compound; symmetry; case; measured; theory; calculated electronic band gap [eV]
chalcopyrite AgGaSe₂; I4̄2d, #122; -; band gap 1.83 eV; hybrid DFT (HSE06); 1.3
antifluorite Mg₂Si; -; (111) slab, 7.3 Å film; bulk Mg2Si (antifluorite, Fm-3m): band gap 0.78 eV; DFT-PBEsol; 0.7
monoclinic Be₃ZnSTeSe₂; Cm, #8; (010) slab, 3.8 Å film; -; DFT-PBE; 1.8
tetragonal ordered Sn₀.₇₅Ge₀.₂₅; P4̄m2, #115; -; -; rVV10; 0.0
β-Co; -; (001) slab, 6.9 Å film; bulk Co (A1, Fm-3m): band gap 0 eV (metallic, no gap); DFT-PBE; 0.0
rhombohedral BiScSTe₂; R3m, #160; 2D form, 2 layers; -; hybrid DFT (HSE06); 0.3
wolframite-type ScTaO₄; P2/c, #13; (001) slab, 5.1 Å film; -; HSE03; 4.1
rhombohedral HfTaV₄; R3̄m, #166; -; -; PW91; 0.0
corundum-type Ti₂O₃; -; (101̄1) slab, 8.3 Å film; bulk Ti2O3 (corundum, R-3c): band gap 0.2 eV (298 K); DFT-PBEsol; 0.0
trigonal ordered ZnS₀.₅Se₀.₅; P3m1, #156; (112̄0) slab, 5.8 Å film; -; DFT-PBEsol; 2.5
monoclinic BiSbSeTe₂; Cm, #8; -; -; hybrid DFT (HSE06); 0.8
perovskite CaTiO₃; Pnma, #62; (100) slab, 10.9 Å film; bulk CaTiO3 (perovskite, Pnma): band gap 3.5 eV (approximate); DFT-PBEsol; 2.7
orthorhombic V₂RhCoGe₂; Pmn2₁, #31; -; -; DFT (r2SCAN); 0.0
monoclinic Sc₂TiSiO₇; Cm, #8; -; -; HSEsol; 5.8
monoclinic In₅GaAs₆; Cm, #8; -; -; HSE06+D3(BJ); 0.2
monoclinic ScGaYAlN₄; Pm, #6; -; -; GW (G₀W₀@PBE); 2.8
monoclinic Ge₂Sc₂SeTe₄; Cm, #8; (010) slab, 8.6 Å film; -; DFT-PBEsol; 0.8
monoclinic CdHgZnTe₃; C2, #5; -; -; PBE0@PBE; 1.6
BaCu2As2; I4/mmm; (101) surface, 7.9 Å film; -; DFT-PBE; 0.0
B1 MgO; -; (110) slab, 7.5 Å film; bulk MgO (magnesia, Fm-3m): band gap 7.8 eV; PBE0@PBE; 4.2
rhombohedral ordered GeTe₀.₅Se₀.₅; R3m, #160; (112̄0) slab, 6.1 Å film; -; DFT-PBE; 0.5
trigonal PtSTe; P3m1, #156; (112̄0) slab, 3.8 Å film; -; DFT (LDA); 0.7
CdGeBrCl₅; -; 2D form; -; HSEsol; 3.7
zincblende CdSe; F4̄3m, #216; (110) slab, 4.4 Å film; bulk CdSe (sphalerite, F-43m): band gap 1.7 eV (300 K, direct); HSEsol; 2.7